At the r²SCAN level, Hg<sub>5</sub>Se<sub>2</sub>Te<sub>3</sub> (#119) shows a volume of 33.2 Å³ per atom.
According to GGA-PBE, La<sub>2</sub>Ag<sub>4</sub>MgTl (#123) has a volume of 24.3 Å³ per atom.
According to GGA-PBEsol, Ba<sub>2</sub>TiSnO<sub>6</sub> (#25) (-0.5% (010) biaxial strain) has a longest distance from Sn to its first shell of neighbours of 2.093 Å and a strain normal to the (010) plane of 0.323 %.
Experimentally, unstrained BN (phase not stated) has a band gap of 6.0 eV (indirect). At the HSEsol level, w-boron nitride (#186) (+2% (0001) biaxial strain) shows a calculated band gap of 6.56 eV.
At the GGA-PBE level, Si4Ge3 (C2/m) shows a density of states within about 0.2 eV of the Fermi level of 0.330 states/eV per atom.
At the GGA-PBEsol level, L12 Pt<sub>3</sub>Al (fixed Pt<sub>3</sub>Ga cell) shows a density of states within about 0.2 eV of the Fermi level of 0.669 states/eV per atom and a mean Fermi velocity of 3.823 10⁵ m/s.
At the HSE06@PBE level, MgGaAlO<sub>4</sub> (#74) (+3% (001) biaxial strain) shows a calculated smallest direct gap of 5.353 eV.
According to PET-OMAD-S (machine-learned potential), ScIn<sub>3</sub>Al<sub>2</sub>N<sub>6</sub> (#156) (+1.5% [0001] uniaxial strain) has a volume of 13.7 Å³ per atom.
At the PET-OMat-S (machine-learned potential) level, Ge<sub>3</sub>Si<sub>5</sub> (#8) (+1.5% (100) biaxial strain) shows a volume of 23.0 Å³ per atom.
According to PET-OMat-S (machine-learned potential), FeCo<sub>2</sub>NiB<sub>4</sub> (#38) (-1.2% [001] uniaxial strain) has an energy relative to the unstrained cell of 1.293 meV/atom and a uniaxial stress, positive in tension of -4.544 GPa.
According to GGA-PBE, SnGeSi<sub>2</sub>O<sub>8</sub> (#5) (-1.5% (001) biaxial strain) has a lattice constant a of 7.182 Å, a lattice constant b of 7.164 Å, a lattice constant c of 7.395 Å, a density of 3.277 g/cm³, a mean distance to the nearest neighbour of 1.674 Å and a shortest distance from O to its first shell of neighbours of 1.635 Å.
At the SevenNet-0 (machine-learned potential) level, B2 CoGa (#221) (+1% (110) biaxial strain) (remark: without LO-TO splitting) shows a highest zone-center phonon frequency of 198 cm⁻¹.
According to GGA-PBE, Cu<sub>2</sub>InGaSe<sub>4</sub> (#121) (+2.25% [001] uniaxial strain) has an energy relative to the unstrained cell of 1.561 meV/atom and a uniaxial stress, positive in tension of 0.974 GPa.
At the LDA level, AgAu2Sn (Pmm2) (remark: doubtful: it includes the strain energy of another functional's geometry) shows a formation energy of -0.07 eV per atom.
At the GGA-PBE level, BaCaVO<sub>4</sub> (#107) (-3% (100) biaxial strain) (remark: doubtful: the k-mesh, or the interpolation on it, may be too coarse) shows a density of states within about 0.2 eV of the Fermi level of 0.370 states/eV per atom.
At the MEAM (force field) level, rock-salt titanium carbide (#225) (at p = 9 GPa) (remark: without LO-TO splitting) shows a highest zone-center phonon frequency of 687 cm⁻¹.
At the PBE+D3 level, Cu<sub>2</sub>SnS<sub>3</sub> (dicopper tin trisulfide) (#9) (+1.6% (100) biaxial strain) shows an energy relative to the unstrained cell of 4.429 meV/atom and a mean in-plane stress, positive in tension of 2.150 GPa.
At the LDA level, ZrNbSiGe (#25) (at p = 3 GPa) shows a lattice constant a of 3.710 Å, a lattice constant b of 7.448 Å, a lattice constant c of 4.770 Å, a density of 7.177 g/cm³, a mean distance to the nearest neighbour of 2.624 Å and a shortest distance from Ge to its first shell of neighbours of 2.612 Å.
At the r²SCAN level, YScGa<sub>2</sub>O<sub>6</sub> (#164) shows a density of 5.226 g/cm³, a mean distance to the nearest neighbour of 1.985 Å, a lattice constant a of 3.404 Å, a lattice constant c of 11.70 Å and a mean distance from the Ga site to its 5 nearest neighbours of 1.947 Å.
Experimentally, unstrained PtFe (P4/mmm) has a bulk modulus of 208.1 GPa (293 K, electromagnetic acoustic resonance). At the EAM (force field) level, PtFe (#221) (fixed CoFe cell) shows a bulk modulus of 385 GPa.
In experiments on GaN (P63mc), the volume is 11.52 Å³/atom (diffraction). According to rSCAN, GaN (P63/mmc) has a volume of 9.7 Å³ per atom.
At the LDA level, Y<sub>2</sub>GaAlN<sub>4</sub> (#10) shows a calculated smallest direct gap of 0.987 eV.
According to MACE-MPA-0 (machine-learned potential), Ti2PN (P4/mmm) (at 3 GPa) has a volume of 12.2 Å³ per atom.
According to rev-vdW-DF2, CoNiI<sub>4</sub> (#12) (+2% (100) biaxial strain) has a net magnetic moment of 0.48 μB per atom.